Co2NiSn4 (R-3m), on the lattice of Co2AgSn4 | MACE-MPA-0 (machine-learned potential) (remark: without LO-TO splitting) | highest zone-center phonon frequency 174 cm-1
double perovskite Ca₃WO₆, +2.4% equibiaxial strain in (100), other strain components zero | PBEsol (remark: without LO-TO splitting) | highest zone-center phonon frequency 768 cm-1; vs measured: unstrained Ca3WO6 (P21/c): highest zone-centre phonon = 810 cm⁻¹ (polycrystal, Raman)
rhombohedral InGa₃AlN₅ (R3m, No. 160) | PET-OMat-S (machine-learned potential) (remark: without LO-TO splitting) | highest zone-center phonon frequency 746 cm-1
monoclinic Ta₅Au (C2/m, No. 12) | PET-OMat-S (machine-learned potential) (remark: without LO-TO splitting) | highest zone-center phonon frequency 179 cm-1
ScBr2I (P63/mmc), on the lattice of TlBr2I | PBEsol (remark: without LO-TO splitting) | highest zone-center phonon frequency 149 cm-1
trigonal Zr₂Se (P3̄m1, No. 164), in the unit cell of Zr₂S | HSE12s (remark: without LO-TO splitting) | highest zone-center phonon frequency 288 cm-1
BaHfP2 (R-3m) | r2SCAN (remark: without LO-TO splitting) | highest zone-center phonon frequency 321 cm-1
eta-AuSn₄ (Ccce, No. 68) | WC (remark: without LO-TO splitting) | highest zone-center phonon frequency 147 cm-1
trigonal NaLi₂LaSb₂ (P3̄m1, No. 164) | PBEsol (remark: without LO-TO splitting) | highest zone-center phonon frequency 353 cm-1
orthorhombic Sr₂MnO₃ (Immm, No. 71), -0.5% [010] uniaxial strain | PBEsol (remark: without LO-TO splitting) | highest zone-center phonon frequency 556 cm-1
rhombohedral PbSnTe₂ (R3m, No. 160) | LDA (remark: without LO-TO splitting) | highest zone-center phonon frequency 140 cm-1; vs measured: Pb0.5Sn0.5Te (alloy, cubic rocksalt, Fm-3m): highest zone-centre phonon = 41.13 cm⁻¹ (300 K, inelastic neutron scattering)
NbCrCo (Imma), at 6 GPa | HSE06 (remark: without LO-TO splitting) | highest zone-center phonon frequency 344 cm-1
orthorhombic Hf₂ZrN (Cmmm, No. 65), +2.4% [010] uniaxial strain | HSE06 (remark: without LO-TO splitting) | highest zone-center phonon frequency 625 cm-1
GaAl3PBi3 (Cm) | r2SCAN (remark: without LO-TO splitting) | highest zone-center phonon frequency 397 cm-1
monoclinic Cs₂RbKF₄ (P2/m, No. 10) | PET-MAD-S 1.6+D3(BJ) (machine-learned potential) (remark: without LO-TO splitting) | highest zone-center phonon frequency 251 cm-1
rhombohedral Ti₃N₄ (R3̄m, No. 166) | PBEsol (remark: without LO-TO splitting) | highest zone-center phonon frequency 709 cm-1